Computed values

Within PET-OMat-S (machine-learned potential), TaSiC2 (No. 156) is found to have a Voigt–Reuss–Hill shear modulus of 74.07 GPa, a Hill-averaged Young's modulus of 197.1 GPa, a single-crystal elastic constant C11 of 334.1 GPa, a single-crystal elastic constant C12 of 107.8 GPa, a single-crystal elastic constant C13 of 111.6 GPa and a single-crystal elastic constant C33 of 422.3 GPa.
Within PBEsol, gray tin (Sn) is found to have a Voigt–Reuss–Hill shear modulus of 22.38 GPa, a Hill-averaged Young's modulus of 57.13 GPa, a single-crystal elastic constant C11 of 63.49 GPa, a single-crystal elastic constant C12 of 32.09 GPa, a single-crystal elastic constant C44 of 28.38 GPa and a ν_H of 0.276. As measured, Sn (Fd-3m) has a C11 of 69 GPa (gray tin, 300 K), a C12 of 29.3 GPa (semiconducting form) and a C44 of 36.2 GPa (semiconducting form). As measured, Sn (I41/amd) has a Young's modulus of 50 GPa. As measured, Sn (beta (white tin), I41/amd) has a Poisson's ratio of 0.33. As measured, Sn (tetragonal, I41/amd) has a shear modulus of 18.4 GPa.